Crystal & Symmetry & Case & expt. & Method & Result \\
\hline
SnGeSi$_4$N$_8$ & Pm & - & - & PET-OMAD-S (machine-learned potential) & G$_{Hill}$ 77.51 GPa; VRH-averaged elastic modulus E 201.8 GPa; ν$_{VRH}$ 0.302; Vickers hardness (empirical model) 11.70 GPa; aggregate compressional wave velocity V$_P$ 8.030 km s⁻¹; transverse acoustic velocity v$_T$ in polycrystalline form 4.278 km s⁻¹ \\
Sb$_4$S$_3$Se$_3$ & Pmc2$_1$ & uniaxial strain ε = +2.4% along [001] & Sb4S3Se3 (alloy, Pnma): band gap 1.33 eV (nanostructure, optical absorption) & PBE+D3(BJ) & calculated lowest direct bandgap 0.932 eV \\
WMoTe$_4$ & P$\bar{6}$m2 & +0.5% (0001) biaxial strain & - & rev-vdW-DF2 & lattice parameter a 3.552 Å; lattice parameter c 14.06 Å; ρ 8.541 g/cm3; average nearest-neighbor distance 2.737 Å; shortest bond length from Te to its first coordination sphere 2.735 Å; distance from Te to its farthest first-shell neighbor 2.740 Å \\
PbGe$_2$SiS$_5$ & Cm & - & - & DFT-PBE & calculated energy band gap 0.62 eV \\